orthorhombic TaNbMoSi6 (tantalum niobium molybdenum silicide) [#17], P2221 atomic arrangement with 0% mixed pairs by PBEsol -> average volume per atom 14.0 Å³ per atom
MoPt$_{2}$Si$_{3}$ [Pmc2$_{1}$] by PBE -> unit-cell parameter a 3.514 Å, length of lattice vector b 9.244 Å, lattice constant c 5.524 Å, crystallographic density D$_{x}$ 10.55 g/cm3, nearest-neighbor distance averaged over all atoms 2.452 Å, shortest Si–X distance (X in the first shell) 2.405 Å [expt.: a = 3.484, b = 9.151, c = 5.482 Å (293 K, diffraction, on the paper's own axes)]
LuNaH$_{2}$F$_{2}$ [R3m] by PBE+D3(BJ) (remark: doubtful) -> electron effective mass 6.79 m_e
BaSrHfSnO$_{6}$ [Pmmm] by PBE -> calculated direct gap E$_{g}$,dir 3.259 eV
hcp K [P63/mmc] by PET-OMat-S (machine-learned potential) -> E − E$_{bcc}$ -0.36 meV per atom
BaCaPd$_{4}$As$_{4}$ [I4/mmm] by PET-OMAD-S (machine-learned potential) -> average volume per atom 19.7 Å³ per atom
InVO$_{4}$ [Cmmm] by mBJ -> reciprocal of the direction-averaged inverse hole effective mass 2.192 m_e
SiGe [P-6m2], +1.6% biaxial strain in the (10-10) plane by LDA -> average volume per atom 21.1 Å³ per atom
Ta$_{2}$TiC$_{3}$ [Immm], -1% biaxial strain in the (010) plane by SevenNet-0 (machine-learned potential) -> average volume per atom 10.7 Å³ per atom
Cu$_{2}$Al$_{3}$ [P$\bar{3}$m1] by LDA -> average volume per atom 14.2 Å³ per atom
NbWMo$_{2}$Se$_{8}$ [P$\bar{6}$m2], +0.75% uniaxial strain along [1-100] by LDA -> density of states N(E) averaged over approximately E$_{F}$ ± 0.4 eV 0.230 states/eV per atom
Hf2SSe3 [P-3m1], P-3m1 order with 12% unlike pairs by PBEsol (remark: doubtful: it includes the strain energy of another functional's geometry) -> E$_{form}$ -1.46 eV per atom
GaAlN2 [Pmc21], on the lattice of InAlN2 by PET-OMat-S (machine-learned potential) -> frequency of the lowest Γ-point optical mode (negative values denote imaginary frequencies) 141.0 cm^-1
YAlO$_{3}$ [R$\bar{3}$c] by PBEsol -> average volume per atom 10.0 Å³ per atom [expt.: YAlO3 (P63/mmc): volume = 12.34 Å³/atom (diffraction)]
ZnSe, +3% biaxial strain in the (111) plane, other dimensions held by PBE (remark: doubtful) -> static ε$_{r}$ 12.1 [expt.: unstrained ZnSe (zincblende, F-43m): static permittivity = 9.2]
FeCo2Ga [Cmmm], +3% biaxial strain in the (001) plane by PBEsol -> average volume per atom 11.7 Å³ per atom [expt.: unstrained FeCo2Ga (Fm-3m): volume = 11.80 Å³/atom (diffraction)]